Within r²SCAN+D3(BJ), ordered Zr0.25Ti0.75Te2 (R-3m) is found to have a cell length a of 7.627 Å, a unit cell dimension c of 20.72 Å, a theoretical density of 5.992 g/cm³, a mean nearest-neighbour distance of 2.786 Å and an average interlayer spacing of 6.906 Å.

A V(O)^{×} center in delta-lithium metaaluminate (cell size N_atoms = 40) was studied in AM05, where its calculated largest Eg near the Fermi energy equals 3.672 eV and its calculated highest occupied to lowest unoccupied eigenvalue gap equals 3.672 eV.

The (10-11) surface of TaCo6Si6 (P6/mmm) (3.6 Å film) was studied in HSE, where its electronic density of states near the Fermi level (within about 0.2 eV) equals 0.254 states/eV per atom.

A Sc(Ca) center in CaCsP (P4/nmm) (1 out of 8) was studied in r²SCAN, where its energy of substitution equals 0.71 eV.

A Zn(Ge) center in GaGeIr2Sr2 (P4mm) (1 out of 4) was studied in PET-MAD-S 1.6 (machine-learned potential), where its energy of substitution equals 1.15 eV.

AsNiO4 (I4_1md) was studied in WC (remark: doubtful: it includes the strain energy of another functional's geometry), where its E_f equals -1.01 eV/atom.

The (0001) surface plane of Ga4Ir2Sc (R-3m) (13.8 Å thick film) was studied in GGA-PBEsol, where its surface energy equals 1.47 J m-2.

A (001) film of TiCoGa2 (about 9 Å thick (on the ordered crystal's own axes), with Al for the outermost Ga) was studied in rMS-RPBEl, where its electronic density of states near the Fermi level (within about 0.2 eV) equals 0.406 states/eV per atom.

Within HSE06+D3(BJ), S4SnV (Pmn2_1) is found to have a magnetic moment of 0.17 μB per atom.

The (010) surface of Mn2TiSe4 (Cm) (5.2 Å film) was studied in r²SCAN, where its electron affinity χ equals 5.24 eV.

The (010) surface of Sr2LuNbO6 (P21/c) (11.6 Å film) was studied in r²SCAN, where its valence band maximum below the vacuum level equals 5.77 eV.

Within r²SCAN, an Y(Ru) center in tetragonal perovskite monostrontium ruthenate (I4/mcm) (1 out of 8) is found to have an electronic density of states near the Fermi level (within about 0.4 eV) of 0.218 states/eV per atom, a spin polarization P close to the Fermi level of -80.66 %, a total magnetic moment per cell of 15 Bohr magnetons and a maximum local spin moment of 1.495 Bohr magnetons.

TaW2S4Te2 (Cm) was studied in rev-vdW-DF2, where its calculated E_gap equals 0.00 eV.

MnNi3Se4 (P-43m) was studied in r²SCAN, where its average volume per atom equals 18.9 Å3/atom.

Within PET-MAD-S 1.6 (machine-learned potential), SiTiV (P4/nmm) is found to have an average volume per atom of 14.4 Å3/atom.

HgK2Se4Sn (I-42m) was studied in PET-MAD-S 1.6+D3(BJ) (machine-learned potential), where its average volume per atom equals 27.9 Å3/atom. In experiments on it, the volume is 28.27 Å³/atom (diffraction).

The (001) surface plane of IrZr (Cmcm) (4.3 Å thick film) was studied in LDA, where its electronic density of states near the Fermi level (within about 0.2 eV) equals 0.635 states/eV per atom.

The (101) surface plane of Br4Cl2NiRb2 (I4/mmm) (17.3 Å thick film) was studied in r²SCAN, where its surface energy equals 0.10 J m-2.

Within HSE, a (11-20) film of Fe2LaSi (around 8 Å in thickness, indices relative to the ordered structure's axes, outermost Fe exchanged for Ni) is found to have a calculated E_gap of 0.00 eV.

Within GGA-PBEsol, O7Sb2Si2 (C2/m) (remark: doubtful: it relaxed to a cell whose proportions differ from the given one's by over 8%) is found to have an average volume per atom of 13.1 Å3/atom.

Within GGA-PBEsol, a neutral Mo vacancy in MoSn5 (I4/mcm) (24-atom cell) is found to have an electronic density of states near the Fermi level (within about 0.4 eV) of 0.473 states/eV per atom.

The (110) surface plane of AsNb2Ti (I-4) (14.4 Å thick film) was studied in optB88-vdW (remark: doubtful: it includes the strain energy of another functional's geometry), where its surface energy equals 1.71 J m-2.

Within PET-OMat-S (machine-learned potential), Ag2SrZn (R-3m) is found to have a B0 of 40 GPa.

Within SevenNet-0+D3(BJ) (machine-learned potential), Ti2Pd2InBi (I-42d) is found to have a B0 of 120 GPa.

A S(N) center (next to 6 Mo) in Mo3N4Ti (P6_3/mmc) (1 out of 16) was studied in MS-PBEl (remark: doubtful: it includes the strain energy of another functional's geometry), where its energy of substitution equals 1.72 eV.

rock-salt LaAs (Fm-3m) was studied in r²SCAN (remark: doubtful: so small a gap may close between the k-points), where its calculated E_gap equals 0.08 eV.

The (10-10) surface plane of PtSnY (P-62m) (6.4 Å thick film) was studied in LDA, where its E_vac − EF equals 3.64 eV.

Within PET-OMat-S+D3(BJ) (machine-learned potential), As substituting for Se (site 2 of 3) in Zn5S2Se3 (Cm) (1 in 9) is found to have an energy of substitution of 1.93 eV.

The (11-20) surface plane of CdCl6KSb (P312) (10.3 Å thick film) was studied in GGA-PBEsol, where its electron affinity χ equals 3.73 eV.

Within r²SCAN, the (11-20) surface plane of Fe4Mn3 (R3m) (6.1 Å thick film) (remark: not the ground state) is found to have a magnetic moment of 3.35 μB per atom.

Within LDA, Pb substituting for Ag in RbAg2PS2Se2 (C2) (1 in 8) (remark: doubtful: the moment doesn't fit the electron count, so bands are partly filled on this k-mesh) is found to have a total magnetic moment per cell of 0.755 Bohr magnetons and a maximum local spin moment of 0.143 Bohr magnetons.

The (11-20) surface plane of ordered In0.4Al0.6P (R3m) (4.0 Å thick film) was studied in PBEsol+D3(BJ), where its valence band maximum below the vacuum level equals 5.85 eV.